tetragonal NaTlZn2H6 [P4/mmm], at 5 GPa by PBEsol -> computed E_gap 0.00 eV
tetragonal CdHgBr2I2 [P-4m2], -3% biaxial strain in the (001) plane by HSE06@PBE -> computed E_gap 2.10 eV
AgCuPt [P3m1] by PBEsol -> computed E_gap 0.00 eV
BeO [P42/mnm], +2% biaxial strain in the (001) plane by HSE06@PBE -> computed E_gap 8.79 eV; vs observed: unstrained BeO (wurtzite, P63mc): band gap 10.6 eV
Sn3N4 [I-43d] by HSE06@PBE -> computed E_gap 1.04 eV; vs observed: Sn3N4 (γ, spinel, Fd-3m): band gap 1.6 eV (direct, approximate)
trigonal HfW2MoN4 [P-3m1], +2.4% biaxial strain in the (11-20) plane, other dimensions held by PBEsol -> computed E_gap 0.00 eV
Al2TeSe, sheet by PBE0@PBE -> computed E_gap 3.01 eV
In2Ga3Al3N8 [Pm], +1% biaxial strain in the (100) plane by PBE0@PBE -> computed E_gap 3.29 eV
3C-SiC [F-43m] by GW (G0W0@PBE) -> computed E_gap 2.23 eV; vs observed: band gap 2.3 eV (3C, indirect)
orthorhombic Pb3Ge5 [Pmm2], on the lattice of Sn3Ge5 by r2SCAN -> computed E_gap 0.00 eV
rhombohedral MoW3S8 [R3m], -2.25% biaxial strain in the (0001) plane by LDA -> computed E_gap 0.85 eV; vs observed: Mo0.25W0.75S2 (R3m): band gap 2.27 eV (nanostructure, 1 layer, 295 K, scanning tunnelling spectroscopy)
TiSi5N8 [I-4] by r2SCAN -> computed E_gap 3.11 eV
trigonal Mo4S3Se5 [P3m1], P3m1 order with 25% unlike pairs by GLLB-SC -> computed E_gap 0.44 eV
Sc3InO6 [R3], -3.6% uniaxial strain along [0001] by LDA -> computed E_gap 3.50 eV
AgBiO2 [C2/m], -1.2% uniaxial strain along [001] by HSE06@PBE -> computed E_gap 2.20 eV
tetragonal Cs2TaNbO6 [P4/mmm] by HSE06 -> computed E_gap 2.47 eV